Computed values

crystal & symmetry & functional & remark & result & expt. \\
\hline
Hg3 S1 Se2 & #119 & DFT-PBEsol & - & elastic stiffness coefficient c44 21.99 GPa; ν (Hill average) 0.377; longitudinal sound velocity v_l (polycrystalline) 3.048 km/s; transverse sound velocity v_t of the polycrystalline aggregate 1.356 km/s; Debye temperature from elastic constants 150.7 K & - \\
Be1 S4 Zn3 & #215 & DFT-PBEsol & - & elastic stiffness coefficient c44 54.16 GPa; ν (Hill average) 0.294; longitudinal sound velocity v_l (polycrystalline) 5.942 km/s; transverse sound velocity v_t of the polycrystalline aggregate 3.212 km/s; Debye temperature from elastic constants 408.7 K & - \\
Al3 Pd1 Ti2 & #166 & MACE-MPA-0 (machine-learned potential) & - & elastic stiffness coefficient c44 73.87 GPa; ν (Hill average) 0.269; longitudinal sound velocity v_l (polycrystalline) 6.698 km/s; transverse sound velocity v_t of the polycrystalline aggregate 3.767 km/s; Debye temperature from elastic constants 497.1 K & - \\
Ag1 Br6 Cs2 Lu1 & #225 & DFT-PBEsol & - & elastic stiffness coefficient c44 8.61 GPa; ν (Hill average) 0.339; longitudinal sound velocity v_l (polycrystalline) 2.797 km/s; transverse sound velocity v_t of the polycrystalline aggregate 1.381 km/s; Debye temperature from elastic constants 143.3 K & - \\
Fe1 Ta2 Zn3 & #166 & MACE-MPA-0 (machine-learned potential) & not the ground state & elastic stiffness coefficient c44 95.72 GPa; ω_max(Γ) of the simulation cell 316.3 1/cm; ν (Hill average) 0.304; longitudinal sound velocity v_l (polycrystalline) 4.760 km/s; transverse sound velocity v_t of the polycrystalline aggregate 2.528 km/s; Debye temperature from elastic constants 344.1 K & - \\
ordered In0.25Ga0.75P0.75Sb0.25 & #156 & DFT-PBEsol & - & elastic stiffness coefficient c44 30.90 GPa; ν (Hill average) 0.271; Vickers hardness (empirical model) 5.500 GPa; longitudinal sound velocity v_l (polycrystalline) 4.931 km/s; transverse sound velocity v_t of the polycrystalline aggregate 2.762 km/s; Debye temperature from elastic constants 319.9 K & - \\
Ba1 O1 Sn1 Sr2 & #123 & DFT-PBEsol & - & elastic stiffness coefficient c44 30.86 GPa; ν (Hill average) 0.207; longitudinal sound velocity v_l (polycrystalline) 4.135 km/s; transverse sound velocity v_t of the polycrystalline aggregate 2.514 km/s; Debye temperature from elastic constants 271.8 K & - \\
As1 Bi1 Mg2 Rb2 & #99 & PET-OMat-S (machine-learned potential) & - & elastic stiffness coefficient c44 9.87 GPa; ν (Hill average) 0.227; longitudinal sound velocity v_l (polycrystalline) 2.930 km/s; transverse sound velocity v_t of the polycrystalline aggregate 1.742 km/s; Debye temperature from elastic constants 178.4 K & - \\
Ge1 In1 O3 & #162 & PET-MAD-S 1.6+D3(BJ) (machine-learned potential) & - & elastic stiffness coefficient c44 27.93 GPa; ν (Hill average) 0.323; longitudinal sound velocity v_l (polycrystalline) 5.562 km/s; transverse sound velocity v_t of the polycrystalline aggregate 2.845 km/s; Debye temperature from elastic constants 389.5 K & - \\
Au3 Cd1 Y4 & #123 & PET-MAD-S 1.6 (machine-learned potential) & - & elastic stiffness coefficient c44 29.64 GPa; ν (Hill average) 0.336; longitudinal sound velocity v_l (polycrystalline) 3.538 km/s; transverse sound velocity v_t of the polycrystalline aggregate 1.760 km/s; Debye temperature from elastic constants 204.2 K & - \\
C4 Mo1 Ta4 & #87 & PET-MAD-S 1.6 (machine-learned potential) & - & elastic stiffness coefficient c44 77.30 GPa; ν (Hill average) 0.303; longitudinal sound velocity v_l (polycrystalline) 5.355 km/s; transverse sound velocity v_t of the polycrystalline aggregate 2.846 km/s; Debye temperature from elastic constants 415.2 K & - \\
InSbTeO6 & P312 & DFT (LDA) & doubtful: it relaxed to a cell whose proportions differ from the given one's by over 8% & elastic stiffness coefficient c44 16.38 GPa; ν (Hill average) 0.317; longitudinal sound velocity v_l (polycrystalline) 4.169 km/s; transverse sound velocity v_t of the polycrystalline aggregate 2.156 km/s; Debye temperature from elastic constants 289.4 K & - \\
Cl1 La2 O1 & #166 & MACE-MPA-0 (machine-learned potential) & - & elastic stiffness coefficient c44 44.65 GPa; ν (Hill average) 0.278; longitudinal sound velocity v_l (polycrystalline) 4.375 km/s; transverse sound velocity v_t of the polycrystalline aggregate 2.426 km/s; Debye temperature from elastic constants 291.4 K & - \\
Er1 I6 K2 Rb1 & #146 & SevenNet-l3i5 (machine-learned potential) & - & elastic stiffness coefficient c44 3.12 GPa; ν (Hill average) 0.361; longitudinal sound velocity v_l (polycrystalline) 1.573 km/s; transverse sound velocity v_t of the polycrystalline aggregate 0.734 km/s; Debye temperature from elastic constants 66.01 K & - \\
Ba1 O3 Pd1 & #182 & SevenNet-0 (machine-learned potential) & - & elastic stiffness coefficient c44 31.10 GPa; ν (Hill average) 0.349; longitudinal sound velocity v_l (polycrystalline) 4.598 km/s; transverse sound velocity v_t of the polycrystalline aggregate 2.216 km/s; Debye temperature from elastic constants 283.3 K & - \\
C7 Ge1 Si6 & #119 & PET-OMAD-S (machine-learned potential) & - & elastic stiffness coefficient c44 213.8 GPa; ν (Hill average) 0.183; Vickers hardness (empirical model) 25.22 GPa; longitudinal sound velocity v_l (polycrystalline) 10.86 km/s; transverse sound velocity v_t of the polycrystalline aggregate 6.761 km/s; Debye temperature from elastic constants 1011 K & - \\
chalcopyrite AgGaTe2 & - & DFT-r2SCAN & - & elastic stiffness coefficient c44 24.82 GPa; ω_max(Γ) of the simulation cell 201.1 1/cm; ν (Hill average) 0.327; longitudinal sound velocity v_l (polycrystalline) 3.472 km/s; transverse sound velocity v_t of the polycrystalline aggregate 1.760 km/s; Debye temperature from elastic constants 187.6 K & longitudinal speed of sound 2.99 km/s, Debye temperature 182 K (calorimetric, low-temperature heat capacity) \\
SrPd2Zn & R-3m & MACE-MPA-0 (machine-learned potential) & - & elastic stiffness coefficient c44 16.02 GPa; ν (Hill average) 0.295; longitudinal sound velocity v_l (polycrystalline) 3.497 km/s; transverse sound velocity v_t of the polycrystalline aggregate 1.886 km/s; Debye temperature from elastic constants 222.6 K & - \\
Al2 Ga4 P1 Sb5 & #156 & SevenNet-0 (machine-learned potential) & - & elastic stiffness coefficient c44 16.42 GPa; ν (Hill average) 0.324; Vickers hardness (empirical model) 2.721 GPa; longitudinal sound velocity v_l (polycrystalline) 3.834 km/s; transverse sound velocity v_t of the polycrystalline aggregate 1.956 km/s; Debye temperature from elastic constants 213.4 K & - \\
Ta2RhCo & P4/mmm & PET-OMat-S (machine-learned potential) & - & elastic stiffness coefficient c44 81.38 GPa; ν (Hill average) 0.369; longitudinal sound velocity v_l (polycrystalline) 4.537 km/s; transverse sound velocity v_t of the polycrystalline aggregate 2.066 km/s; Debye temperature from elastic constants 280.9 K & - \\
TiNb2AlC3 & R3m & MACE-MPA-0 (machine-learned potential) & doubtful: the cell is unstable against strain in DFT & elastic stiffness coefficient c44 26.23 GPa; ν (Hill average) 0.373; longitudinal sound velocity v_l (polycrystalline) 6.522 km/s; transverse sound velocity v_t of the polycrystalline aggregate 2.938 km/s; Debye temperature from elastic constants 432.9 K & - \\
Al1 Pt2 Si1 Zn4 & #187 & SevenNet-l3i5 (machine-learned potential) & - & elastic stiffness coefficient c44 15.10 GPa; ν (Hill average) 0.428; longitudinal sound velocity v_l (polycrystalline) 4.095 km/s; transverse sound velocity v_t of the polycrystalline aggregate 1.453 km/s; Debye temperature from elastic constants 196.4 K & - \\
Na2ClI & I-42d & DFT-PBEsol & - & elastic stiffness coefficient c44 4.18 GPa; ω_max(Γ) of the simulation cell 199.8 1/cm; ν (Hill average) 0.437; longitudinal sound velocity v_l (polycrystalline) 2.566 km/s; transverse sound velocity v_t of the polycrystalline aggregate 0.858 km/s; Debye temperature from elastic constants 88.19 K & - \\
Ba1 La2 O4 & #227 & DFT-HSE06 & - & elastic stiffness coefficient c44 40.51 GPa; ν (Hill average) 0.351; longitudinal sound velocity v_l (polycrystalline) 4.939 km/s; transverse sound velocity v_t of the polycrystalline aggregate 2.368 km/s; Debye temperature from elastic constants 289.8 K & - \\
Mg1 Ti2 Zr1 & #99 & PET-MAD-S 1.6 (machine-learned potential) & - & elastic stiffness coefficient c44 52.19 GPa; ν (Hill average) 0.330; longitudinal sound velocity v_l (polycrystalline) 5.008 km/s; transverse sound velocity v_t of the polycrystalline aggregate 2.521 km/s; Debye temperature from elastic constants 309.7 K & - \\
ordered Cd0.8Zn0.2Te & #160 & PET-MAD-S 1.6+D3(BJ) (machine-learned potential) & - & elastic stiffness coefficient c44 12.00 GPa; ν (Hill average) 0.345; longitudinal sound velocity v_l (polycrystalline) 3.234 km/s; transverse sound velocity v_t of the polycrystalline aggregate 1.572 km/s; Debye temperature from elastic constants 163.7 K & - \\
Ga1 Pt2 Sr1 Ti1 & #119 & PET-MAD-S 1.6 (machine-learned potential) & - & elastic stiffness coefficient c44 41.45 GPa; ν (Hill average) 0.347; longitudinal sound velocity v_l (polycrystalline) 3.878 km/s; transverse sound velocity v_t of the polycrystalline aggregate 1.877 km/s; Debye temperature from elastic constants 230.7 K & - \\
Al1 O3 Si1 & #162 & SevenNet-0 (machine-learned potential) & - & elastic stiffness coefficient c44 35.26 GPa; ν (Hill average) 0.287; longitudinal sound velocity v_l (polycrystalline) 8.742 km/s; transverse sound velocity v_t of the polycrystalline aggregate 4.775 km/s; Debye temperature from elastic constants 706.2 K & - \\
Ga1 Y2 Zn6 & #164 & PET-MAD-S 1.6 (machine-learned potential) & - & elastic stiffness coefficient c44 40.89 GPa; ν (Hill average) 0.342; longitudinal sound velocity v_l (polycrystalline) 4.007 km/s; transverse sound velocity v_t of the polycrystalline aggregate 1.962 km/s; Debye temperature from elastic constants 251.6 K & - \\
Ge2 S2 Se1 Sn1 & #156 & PET-OMat-S (machine-learned potential) & - & elastic stiffness coefficient c44 27.53 GPa; ν (Hill average) 0.265; longitudinal sound velocity v_l (polycrystalline) 3.543 km/s; transverse sound velocity v_t of the polycrystalline aggregate 2.004 km/s; Debye temperature from elastic constants 231.7 K & - \\
V2MoSi & P42/mmc & PET-OMAD-S (machine-learned potential) & - & elastic stiffness coefficient c44 106.4 GPa; ν (Hill average) 0.258; longitudinal sound velocity v_l (polycrystalline) 7.216 km/s; transverse sound velocity v_t of the polycrystalline aggregate 4.119 km/s; Debye temperature from elastic constants 577.0 K & - \\
NiFe2ZnN & P4/mmm & MACE-MPA-0 (machine-learned potential) & - & elastic stiffness coefficient c44 64.90 GPa; ν (Hill average) 0.305; longitudinal sound velocity v_l (polycrystalline) 5.761 km/s; transverse sound velocity v_t of the polycrystalline aggregate 3.050 km/s; Debye temperature from elastic constants 458.1 K & - \\